| compound | space group | system | method | remark | result | lab value |
|---|---|---|---|---|---|---|
| MnFeCo₃Ni₃ | P-4m2 | - | SCAN | - | density of states within about 0.2 eV of the Fermi level 0.684 states/eV per atom; spin polarisation near the Fermi level -57.13 %; largest spin moment on one atom 3.433 μB | - |
| FePtNi₆ | Fm-3m | - | WC | doubtful: it includes the strain energy of another functional's geometry | energy of formation -0.07 eV per atom | - |
| open-framework Si (Si24) | Cmcm | +1.5% biaxial strain in the (100) plane | HSE06@PBE | - | calculated smallest direct gap 1.217 eV | unstrained Si (Cmcm): smallest direct gap 1.51 eV (single crystal, optical absorption) |
| SnSiC₂ | P-6m2 | - | r2SCAN+rVV10 | - | bulk modulus 80 GPa | - |
| ZrSiC2 | P3m1 | P3m1 order with 25% unlike pairs | DFT-PBEsol | - | energy relative to the P63mc order -71.89 meV/atom | - |
| InS | I4/mcm | - | DFT-r2SCAN | without LO-TO splitting | top optical phonon 338 cm⁻¹ | InS (Pnnm): highest zone-centre phonon 317.6 cm⁻¹ (single crystal, 300 K, Raman scattering) |
| TiSeTe | P3m1 | - | DFT (LDA) | - | density of states within about 0.2 eV of the Fermi level 0.418 states/eV per atom; shear modulus (Hill average) 29.08 GPa; Young's modulus (Hill average) 72.54 GPa; elastic constant C11 111.3 GPa; elastic constant C12 32.00 GPa; elastic constant C13 23.00 GPa | - |
| antifluorite Mg₂Sn | Fm-3m | - | DFT (LDA) | - | volume 25.1 Å³ per atom | volume 25.80 Å³/atom (diffraction) |